2H-TaS<sub>2</sub>, sheet, 5 layers by optB88-vdW -> work function 6.22 eV [measured: TaS2 (P63/mmc): work function = 5.6 eV]
ScIn2Al3S3Te6, sheet by rSCAN (remark: doubtful) -> work function 5.56 eV
Al1 As1 Ni2 (Pmc2<sub>1</sub>), (010) surface plane, 11.1 Å film by GGA-PBE -> work function 4.70 eV
Sb2 Se2 Te1, chlorine on the tellurium site (Cl<sub>Te</sub>) in a sheet, under +1.5% of biaxial strain in its plane, 1 in 7 by GGA-PBE (remark: doubtful) -> work function 4.05 eV